Simulation summary

DFT (r2SCAN) run on MgZn3SeSTe2 in Pm (remark: without LO-TO splitting) finished: top zone-centre optical mode = 329 cm-1
DFT (r2SCAN) run on CsRbH2S2 in Pm, under biaxial strain of +0.75% in the (100) plane (remark: doubtful: the differences between the cells may be largely numerical noise or rounding; without LO-TO splitting) finished: top zone-centre optical mode = 2661 cm-1
DFT (PBEsol) run on GaAl2P2Sb in I-4m2 (remark: without LO-TO splitting) finished: top zone-centre optical mode = 413 cm-1
DFT (r2SCAN) run on W8NbMo in P-1, under biaxial strain of -3% in the (001) plane (remark: without LO-TO splitting) finished: top zone-centre optical mode = 286 cm-1
hybrid DFT (HSE06) run on Ta5Mo in P-3m1 (remark: without LO-TO splitting) finished: top zone-centre optical mode = 203 cm-1
DFT (r2SCAN) run on NiW3B4 in Cm (remark: without LO-TO splitting) finished: top zone-centre optical mode = 759 cm-1
rev-vdW-DF2 run on hexagonal YSi2 (remark: without LO-TO splitting) finished: top zone-centre optical mode = 396 cm-1
DFT (r2SCAN) run on SiO2 in P21/c, under biaxial strain of +0.75% in the (100) plane (remark: without LO-TO splitting) finished: top zone-centre optical mode = 1206 cm-1; vs measured: unstrained SiO2 (P42/mnm): highest zone-centre phonon 966.2 cm⁻¹ (Raman)
PET-OMat-S+D3(BJ) (machine-learned potential) run on H2ScBr5 in P1 (remark: without LO-TO splitting) finished: top zone-centre optical mode = 1312 cm-1
HSEsol run on CaAgZnSi2 in I-4m2, under biaxial strain of +3% in the (001) plane, other dimensions fixed (remark: without LO-TO splitting) finished: top zone-centre optical mode = 449 cm-1
PET-OMAD-S (machine-learned potential) run on MgHg2Zn2S5 in Imm2 (remark: without LO-TO splitting) finished: top zone-centre optical mode = 378 cm-1
DFT (r2SCAN) run on MgYAu2Hg2 in P-3m1, in the unit cell of MgYAu2Zn2 (remark: without LO-TO splitting) finished: top zone-centre optical mode = 242 cm-1